Calculated properties

Within HSE06, ScCu4Ga in F-43m, #216 is found to have a mean atomic volume of 14.0 Å3/atom. Within PBEsol, 8H-SiC in P6_3mc, #186 (-1.5% uniaxial strain along [0001]) is found to have a mean atomic volume of 10.2 Å3/atom. When unstrained SiC (8-layer polytype, P63mc) is measured, the volume is 10.34 Å³/atom (diffraction).